r²SCAN predicts that Zr2W3C5 (zirconium tungsten carbide) [P6_3/mmc] has a formation energy of -0.41 eV per atom.
GGA-PBE gives Cr3Fe3GeAs2 [P-62m] a formation energy of -0.09 eV per atom.
GGA-PBE gives Sr2ScPaO6 (strontium scandium protactinium oxide) [P2_1/c] a formation energy of -3.36 eV per atom.
r²SCAN gives dimolybdenum pentoxide [I4_1/amd] a formation energy of -2.04 eV per atom.
r²SCAN predicts that FeSi2S5 [C2221] has a formation energy of -0.68 eV per atom.
r²SCAN+rVV10 gives caesium perchlorate [P2_1/m] a formation energy of -0.81 eV per atom. When CsClO4 (Pnma) is measured, the formation enthalpy is -443.1 kJ/mol (298.15 K, evaluated thermochemical table).
r²SCAN predicts that NaLi2AlH6 (sodium lithium aluminum hydride) [R3] has a formation energy of -0.30 eV per atom.
r²SCAN+rVV10 gives Bi3InSe6 (bismuth indium selenide) [R3m] a formation energy of -0.49 eV per atom.
r²SCAN gives W5BP2 [I4/mcm] a formation energy of -0.10 eV per atom.
r²SCAN predicts that Rb3AcF6 [P21/c] has a formation energy of -3.50 eV per atom.
r²SCAN+U predicts that Ba2MnSbO6 [R-3m] has a formation energy of -2.49 eV per atom.
GGA-PBE gives Cu2MgS2 (copper magnesium sulfide) [P-3m1] a formation energy of -0.60 eV per atom.